Formula & Symmetry & Case & Theory & Remark & Computed band gap [eV] & lab value \\
\hline
MoCoP(100) slab & Pnma & 5.7 Å film & HISS & - & 0.00 & - \\
BaRh2B2 & I4/mmm & (101) surface, 11.0 Å film & HISS+SOC & - & 0.00 & - \\
ScAgSe$_{2}$(010) slab & P2$_{1}$2$_{1}$2$_{1}$ & 9.8 Å film & optPBE-vdW & - & 1.27 & - \\
Pb2GeBr6 & P-31m & - & HSE06 & - & 2.96 & - \\
YScIn$_{2}$N$_{4}$(010) slab & P2$_{1}$/m & 5.0 Å film & PBEsol & - & 0.65 & - \\
MgZrO3 & R3c & - & HSE06 & - & 6.52 & - \\
AsS$_{2}$ & C2 & nanosheet, 2 layers & optB88-vdW & - & 2.03 & - \\
Zr$_{2}$Co$_{2}$Li & Immm & - & PBEsol & - & 0.00 & - \\
Pu$_{2}$Ni$_{2}$Sn(100) slab & P4/mbm & 7.0 Å film & HISS & not the ground state & 0.00 & - \\
Sc$_{5}$In$_{2}$Al(100) slab & I4/mmm & 4.5 Å film & HSE06 & - & 0.00 & - \\
BaAgI$_{3}$(001) slab & C2/m & 20.3 Å film & HSE06 & - & 3.71 & - \\
PbNb$_{2}$V$_{2}$O$_{11}$ & R-3m & - & DD-RSH-CAM & - & 4.61 & - \\
WSe$_{3}$ & P2$_{1}$/m & - & mBEEF & - & 0.00 & - \\
SrCu$_{2}$In$_{5}$(001) slab & C2/m & 12.1 Å film & HSE06 & - & 0.00 & - \\
V$_{2}$TiO$_{5}$ & Cmcm & - & PBEsol+DMFT & - & 1.26 & - \\
ordered Mg$_{0.25}$Zn$_{0.75}$Te & P3m1 & - & HSE06 & - & 2.21 & Mg0.25Zn0.75Te (alloy, F-43m): band gap 2.4 eV (UV-vis-NIR transmittance) \\
Ca$_{3}$RhGa$_{3}$Ge$_{2}$(10-10) slab & P-62m & 17.8 Å film & BEEF-vdW & - & 0.00 & - \\
ZnInPS & R3m & (11-20) surface, 16.0 Å film & vdW-DF2 & - & 1.11 & - \\
Bi$_{4}$YIn$_{3}$O$_{12}$ & P1 & - & HSE06 & - & 4.16 & - \\
BaMgAg(100) slab & I4/mmm & 11.8 Å film & PBEsol+D3(BJ) & - & 0.00 & - \\
MoCo$_{8}$(001) slab & I4/mmm & 3.5 Å film & HSE12s & - & 0.00 & - \\
HfGeO$_{4}$ & P4/nbm & - & HSE06 & - & 5.86 & - \\
In$_{2}$Ga$_{4}$As$_{3}$Sb$_{3}$ & P31m & - & HISS+SOC & - & 0.33 & - \\
Nb3Ir4Zn & P4/mmm & (110) surface, 8.1 Å film & HSE06 & - & 0.00 & - \\